Computed values

Formula	Symmetry	Functional	Modulus of elasticity in shear [GPa]	Elastic modulus (E) [GPa]	expt.
Zn4In2O7	P63/mmc	r2SCAN	48	130	-
Sc2Sn5	Pmmn	PBEsol	39	99	-
LaCu2Sb2	P4/nmm	r2SCAN	26	71	-
Sr3Ta2O8	I41/a	r2SCAN	52	135	-
Nb2Te2Se	C2/m	r2SCAN	38	91	-
LaZr9O20	P1	r2SCAN	74	197	-
NbSi	Pnma	r2SCAN	102	261	-
BaMo2O4(AsO4)2	P21/c	r2SCAN	32	80	-
TbMnSi	Pnma	r2SCAN	57	140	-
Ba4GaO	Cmcm	r2SCAN	8	20	-
Ca3UN4	I4/mmm	r2SCAN	80	199	-
BiAs	R3m	r2SCAN+D4	25	64	-
Sc2PdIn8	P4/mmm	r2SCAN	25	68	-
Mg2SnSiP4	I-4	r2SCAN+rVV10	33	85	-
Pr2BiO2	I4/mmm	r2SCAN	32	84	-
DyScSb	P4/nmm	r2SCAN	47	117	-
Zr2NiAs2	P63/mmc	r2SCAN+rVV10	76	195	-
Ni2FeO2(BO3) ludwigite	-	r2SCAN+U	83	218	-
Mn2Mo3O8	P63mc	r2SCAN	62	167	-
SrTiN2	P4/nmm	r2SCAN	56	148	-
Li3SbO4	P2/c	r2SCAN	64	158	-
KAlTe2	I4/mcm	r2SCAN	14	34	-
MgRhBi	F-43m	r2SCAN+rVV10	32	85	-
AlV3O6	C2	r2SCAN+U	74	192	-
FePtO4	Cmmm	r2SCAN+U	84	220	-
Na6Au2Zn	R-3m	r2SCAN	9	24	-
Ti2VO4	C2/m	r2SCAN+U	89	223	-
Ba4Hf3TiO12	P4/mmm	r2SCAN	111	275	-
MgSeO3	Pnma	r2SCAN+rVV10	65	160	-
NdMnSi	P4/nmm	r2SCAN	53	129	-
VFe	Pm-3m	r2SCAN	94	221	shear modulus 65.6 GPa (ultrasonic pulse-echo)
CeVO4F	C2/m	r2SCAN+U	29	79	-